Computed values

Sb2Se2Te (space group R-3m) (at 6 GPa) was studied in r²SCAN+D4, where its average volume per atom equals 26 Å^3/atom. Experiment gives Sb2Se2Te (R3m) at ambient pressure a volume of 28.79 Å³/atom (diffraction).
Within LDA, AuCu5 (space group P-62m, no. 189) is found to have an average volume per atom of 12 Å^3/atom.
Cd3Zn3SeTe5 (space group P3m1, no. 156) (at 0.5 gigapascals) was studied in r²SCAN (remark: without LO-TO splitting), where its highest optical phonon frequency at Γ equals 220 cm⁻¹.
HfAuCu4 (space group F-43m, no. 216) (at 4 gigapascals) was studied in PET-OMat-S (machine-learned potential), where its average volume per atom equals 14 Å^3/atom.
SrNiSi3 (space group Fmm2) was studied in HSE12s, where its density of states within about 0.4 eV of the Fermi energy equals 0.252 states/eV per atom.
Within HSE06, YTl2BiSe3S (space group Pm) (remark: doubtful: it includes the strain energy of another functional's geometry) is found to have a ΔH_mix relative to YTl2BiS4 (P2/m) and YTl2BiSe4 (P2/m) of -2.901 meV/atom.
Within r²SCAN, Zn4SSeTe2 (space group R3m, no. 160) is found to have a ρ_calc of 5.259 g/cm^3, an average distance from each atom to its closest neighbor of 2.472 Å, a unit-cell parameter a of 4.126 Å, a cell length c of 40.35 Å and a Zn-site bond length averaged over the 4 nearest neighbours of 2.528 Å.
Within LDA, PdGa2F6 (space group Fm-3m, no. 225) is found to have an average volume per atom of 13 Å^3/atom.
CaIn2As2 (space group R-3m, no. 166) was studied in evGW@r²SCAN, where its calculated electronic band gap equals 0.5 eV.
Within r²SCAN, ZrRhPdAu (space group Pmmm, no. 47) is found to have a formation energy from the elements of -0.8 eV atom⁻¹.
Within WC, K2TeBr4I2 (space group I4/m, no. 87) (remark: doubtful: it includes the strain energy of another functional's geometry) is found to have a formation energy from the elements of -1.1 eV atom⁻¹.
Within PET-OMAD-S (machine-learned potential), CuZn3 (space group I4/mmm, no. 139) is found to have an average volume per atom of 13 Å^3/atom.